Simulation summary

r²SCAN run on spinel ZnCr2Se4 finished: magnetic moment per atom = 0.9 Bohr magnetons per atom; vs lab value: saturation moment per atom = 0.8571 μB (spinel, 2 K, magnetisation)
HSE12s run on Ga2S2Te, nanosheet (remark: doubtful) finished: vacuum work function = 5.5 eV
vdW-DF-cx run on platinous sulfide (PtS) in P42/mmc, Sn-for-S substitution, 1/16 substitution (remark: doubtful: it includes the strain energy of another functional's geometry) finished: substitution energy = 3.3 eV
WC run on Ca3Au2AgIn3 in P-62m, (10-10) surface, 13.7 Å film (remark: doubtful: it includes the strain energy of another functional's geometry) finished: surface formation energy = 1.1 J/m²
vdW-DF-cx run on RbSb (100) surface in P212121, t_film = 10.8 Å finished: theoretical smallest valence-to-conduction band gap at the same k-point = 0.216 eV; vs lab value: bulk RbSb (P212121): band gap = 0.88 eV
r²SCAN run on Ag3Te in P63/mmc, (11-20) surface, 9.2 Å film finished: surface formation energy = 0.4 J/m²
GGA-PBEsol run on VMnGa in I4mm finished: bulk elastic modulus = 200 GPa
HISS run on PdCu8 (100) surface in I4/mmm, t_film = 3.8 Å finished: DOS near E_F (about ±0.2 eV) = 0.248 states/eV per atom